First-principles data

- CuPtMo$_{6}$ (Pm$\bar{3}$, #200): PBEsol volume 14.8 Å³ per atom
- orthorhombic-II zirconia: PBEsol volume 10.0 Å³ per atom [measured: ZrO2 (P21/c): volume 11.72 Å³/atom (diffraction)]
- HfSSe (P3m1), at 4 GPa: vdW-DF2 volume 23.7 Å³ per atom
- Pt$_{2}$Sn$_{3}$S$_{8}$Se$_{2}$ (P3m1, #156), -1.5% uniaxial strain parallel to [11$\bar{2}$0]: HSE06+D3(BJ) volume 20.4 Å³ per atom
- Pt$_{2}$Ti$_{3}$Si (P4/mmm, #123): r2SCAN volume 14.9 Å³ per atom
- In$_{2}$Au$_{3}$AgY$_{6}$ (I4mm, #107): r2SCAN volume 24.3 Å³ per atom
- In2BNP2 (Cm), -0.75% uniaxial strain along [001]: r2SCAN volume 17.1 Å³ per atom
- ThCu$_{2}$Sb$_{2}$ (P$\bar{3}$m1, #164): HSE06 volume 23.7 Å³ per atom
- Sn$_{2}$CGe (P6$_{3}$mc, #186), under biaxial strain of -1.2% in the (10$\bar{1}$0) plane: HSE06 volume 21.5 Å³ per atom
- BiSnCu (P6$_{3}$mc, #186): HISS volume 24.9 Å³ per atom
- aluminum vanadate (AlVO$_{4}$) (F$\bar{4}$3m, #216), under 3 GPa: MACE-MPA-0 (machine-learned potential) volume 21.2 Å³ per atom
- Al$_{4}$NAs$_{3}$ (Amm2, #38), under biaxial strain of +1% in the (010) plane: r2SCAN volume 19.4 Å³ per atom
- In$_{3}$BN$_{4}$ (P$\bar{4}$3m, #215): PBEsol volume 12.4 Å³ per atom
- ordered Sn$_{0.5}$Si$_{0.125}$Ge$_{0.375}$ (Pmm2, #25): HSEsol volume 27.5 Å³ per atom
- B19 WIr (Pmma), -1.5% biaxial strain in the (100) plane: SCAN volume 14.2 Å³ per atom [measured: unstrained WIr (Pmma): volume 14.78 Å³/atom (diffraction)]
- Sn$_{3}$NO$_{4}$F$_{3}$ (R3, #146): vdW-DF3-opt2 volume 17.2 Å³ per atom
- Nb$_{2}$Ta$_{2}$AsN$_{3}$ (Pmm2, #25), under biaxial strain of +0.8% in the (001) plane: HSE06 volume 12.4 Å³ per atom
- orthorhombic zinc germanium nitride: PBEsol volume 11.3 Å³ per atom [measured: volume 11.40 Å³/atom (diffraction)]
- lithium gallium telluride (LiGaTe$_{2}$) (P3m1, #156): PBEsol volume 26.3 Å³ per atom
- InVZrC (P$\bar{3}$m1, #164): r2SCAN volume 15.9 Å³ per atom
- divanadium hydride (V$_{2}$H) (I4$_{1}$/amd, #141): LDA volume 9.1 Å³ per atom
- Si$_{2}$CGe (Pmm2, #25): PET-MAD-S 1.6 (machine-learned potential) volume 15.4 Å³ per atom
- ordered Mg$_{0.75}$Hg$_{0.25}$O (P3m1, #156): r2SCAN volume 13.1 Å³ per atom
- RhCo$_{2}$Y$_{2}$Si (C2/m, #12): vdW-DF3-opt2 volume 15.7 Å³ per atom